First-principles data

| compound | space group | theory | remark | result | experiment |
|---|---|---|---|---|---|
| orthorhombic SrTiO$_3$ | Amm2 | GW (G0W0 from PBE) | - | computed direct gap E$_g$,dir 3.837 eV | SrTiO3 (Pm-3m): smallest direct gap 3.85 eV (spectroscopic ellipsometry at room temperature) |
| hexagonal Mg$_3$La$_3$Pt$_2$Pd | P$\bar{6}$2m | MS1 | - | ΔH$_f$ -0.8 eV per atom | - |
| tetragonal ordered Sn$_{0.5}$Si$_{6.5}$Pb | P$\bar{4}$2m | GFN1-xTB (tight binding) | - | elastic constant C$_{44}$ 35.24 GPa; Hill-averaged Poisson ratio 0.317; aggregate compressional wave velocity V$_P$ 5.454 km s⁻¹; transverse acoustic velocity v$_T$ in polycrystalline form 2.824 km s⁻¹; Debye temperature Θ$_D$ from the average sound velocity 323.7 K | - |
| monoclinic C$_{18}$H$_{10}$Br$_2$N$_2$ | P2$_1$/c | HISS | doubtful | electron effective mass 3.09 m0 | - |